Task: estimate the HISS result for As1 Co2 S2 Sb1 in P21, monoclinic.
Answer: calculated lowest direct band-gap energy E_dir 2.189 eV

Q: What does DFT-PBEsol give for Na2Li2CaP2 (sodium lithium calcium phosphide) in R-3m, rhombohedral (on the lattice of Na2Li2SrP2) (remark: doubtful)?
A: The static k value is 18.3.

In the lab, MgZn2O3 (alloy, P63mc) shows a band gap of 3.99 eV (film, optical transmission).
Task: estimate the BLYP result for MgZn2O3 (magnesium zinc oxide) in I-4m2, tetragonal (-0.75% biaxial strain in the (110) plane).
Answer: calculated lowest direct band-gap energy E_dir 1.654 eV

Q: What does DFT-PBEsol give for LiCaSeCl in R3m?
A: The modulus of rigidity (Hill average) is 3.33 GPa, the modulus of elasticity (Hill average) is 9.50 GPa, the elastic constant C11 is 25.84 GPa, the elastic constant C12 is 20.70 GPa and the elastic constant C13 is 16.87 GPa.

Task: estimate the DFT-PBEsol result for Cu2 In1 S3 Sc1 Te1 in P1, triclinic.
Answer: harmonic mean of the directional hole effective masses 0.323 mₑ, modulus of rigidity (Hill average) 20.20 GPa, modulus of elasticity (Hill average) 53.99 GPa, largest normal-mode wavenumber at the simulation cell's Brillouin-zone center 361.4 1/cm, Poisson's ratio νH in the Hill approximation 0.337 and longitudinal sound speed in the polycrystalline material 4.088 km/s

Task: estimate the PET-OMat-S (machine-learned potential) result for the Ca-Zn-In compound CaZnIn in I4/mmm, tetragonal.
Answer: lowest Γ-point phonon frequency excluding acoustic modes (imaginary reported as negative) 17.54 1/cm

Task: estimate the MACE-MPA-0+D3(BJ) (machine-learned potential) result for In2Si4O11 in P-1.
Answer: lowest Γ-point phonon frequency excluding acoustic modes (imaginary reported as negative) -228.9 1/cm

Q: What does BLYP give for Na3GaP2O8 in C2/m (remark: doubtful: it includes the strain energy of another functional's geometry)?
A: The formation energy per atom is -2.20 eV/atom.

Q: What does PBEsol+D3(BJ)-ATM give for Al1 B1 Ga1 N3 in Imm2, orthorhombic?
A: The electron band mass is 0.42 mₑ.

Task: estimate the PBEsol+D3(BJ) result for Br6 Cd1 K1 Sb1 in P312, trigonal.
Answer: V/N 32.4 A^3/atom

Q: What does DFT-HSE06 give for Mo2Zn in P-3m1?
A: The elastic constant C13 is 121.4 GPa, the elastic constant C33 is 383.4 GPa, the elastic constant C44 is 71.31 GPa, the Poisson's ratio νH in the Hill approximation is 0.331, the longitudinal sound speed in the polycrystalline material is 5.881 km/s and the transverse elastic wave velocity in the polycrystal is 2.956 km/s.

Q: What does PET-MAD-S 1.6 (machine-learned potential) give for TaSi2CGe2 in Imm2 (remark: without LO-TO splitting)?
A: The maximum zone-center phonon frequency (no LO-TO splitting) is 763 1/cm.

Q: What does HSE06+BSE give for O2 Sc2 Se1 in P-3m1, trigonal?
A: The n at 589 nm including e–h interaction is 2.726.

Measurements on Sr(Zn0.5W0.5)O3 (alloy, P21/c) find a static permittivity of 27.5 (ceramic, at microwave frequency).
Task: estimate the DFT-r2SCAN result for tetragonal double perovskite strontium zinc tungstate.
Answer: static k value 28.4

Experimentally, AgCNS (C2/c) has a volume of 18.00 Å³/atom (293 K, diffraction).
Task: estimate the DFT-HSE06 result for AgCNS in C2/c.
Answer: V/N 19.5 A^3/atom

Task: estimate the DFT-r2SCAN result for the Zr-Ir-Zn-In compound ZrIrZnIn in F-43m, cubic.
Answer: V/N 17.3 A^3/atom

In experiments on unstrained CuWO4 (P-1), the volume is 11.10 Å³/atom (diffraction).
Q: What does DFT-HSE06 give for monoclinic wolframite-type copper tungstate in P2/c, monoclinic (+2% biaxial strain in the (010) plane) (remark: not the ground state)?
A: The V/N is 11.3 A^3/atom.

Experimentally, unstrained In2Si2O7 (C2/m) has a volume of 11.89 Å³/atom (300 K, diffraction).
Task: estimate the DFT-PBEsol result for thortveitite-type indium disilicate (-2.4% uniaxial strain along [010]).
Answer: V/N 11.9 A^3/atom

Q: What does DFT (LDA) give for Al2 As1 O8 Sb1 in Cmmm, orthorhombic?
A: The electron band mass is 0.31 mₑ.

Task: estimate the HISS result for the Zr-W compound Zr5W in C2/m, monoclinic.
Answer: calculated energy band gap 0.00 eV

Task: estimate the r2SCAN+SOC result for P1 Pt4 Si1 in R-3m, rhombohedral (on the lattice of Rh4SiP).
Answer: D(E) averaged from about 0.2 eV below to about 0.2 eV above EF 0.631 states/eV per atom

Task: estimate the DFT-r2SCAN result for TiZrC (titanium zirconium carbide) in P3m1, trigonal.
Answer: resistivity ρ at 300 K 26.8 μΩ·cm

Q: What does r2SCAN+rVV10 give for Na2RuCl6 (sodium ruthenium chloride) in R-3, rhombohedral?
A: The V/N is 23.1 A^3/atom.

Task: estimate the PET-OMat-S+D3(BJ) (machine-learned potential) result for LiScI4 (lithium scandium iodide) in P2/m, monoclinic.
Answer: largest normal-mode wavenumber at the simulation cell's Brillouin-zone center 282.0 1/cm

Task: estimate the PET-OMat-S (machine-learned potential) result for the Ti-Ir-Ag compound TiIrAg2 in P4/mmm, tetragonal (remark: without LO-TO splitting).
Answer: maximum zone-center phonon frequency (no LO-TO splitting) 219 1/cm

Q: What does mBJ give for Ga4AlN5 (gallium aluminum nitride) in I-4, tetragonal?
A: The harmonic mean of the directional hole effective masses is 0.562 mₑ.

Q: What does TM give for Li3 Nb1 S3 Te1 in R3m, rhombohedral (+2% biaxial strain in the (0001) plane, other dimensions held)?
A: The calculated lowest direct band-gap energy E_dir is 2.620 eV.

Q: What does DFT-PBEsol give for MgZnTe2 (magnesium zinc telluride) in P-4m2, tetragonal (+0.5% biaxial strain in the (100) plane) (remark: without LO-TO splitting)?
A: The maximum zone-center phonon frequency (no LO-TO splitting) is 274 1/cm.

Task: estimate the DFT (LDA) result for Ge1 Se8 Si1 Sn2 in P-1, triclinic.
Answer: V/N 23.0 A^3/atom

Task: estimate the DFT-r2SCAN result for Ge1 Li2 Mg1 Te4 in I-4, tetragonal (-1% biaxial strain in the (001) plane) (remark: without LO-TO splitting).
Answer: maximum zone-center phonon frequency (no LO-TO splitting) 330 1/cm

Task: estimate the HSE06+D3 result for B2 C8 Hg1 N8 in P-3m1, trigonal (+3% biaxial strain in the (0001) plane, other dimensions held).
Answer: calculated lowest direct band-gap energy E_dir 6.610 eV, total energy per atom referenced to zero strain 3.239 meV atom⁻¹ and half-trace of the in-plane stress tensor (compression negative) 1.317 GPa

Q: What does SG4 give for As1 In3 N2 in I-4m2, tetragonal?
A: The D(E) averaged from about 0.2 eV below to about 0.2 eV above EF is 0.182 states/eV per atom.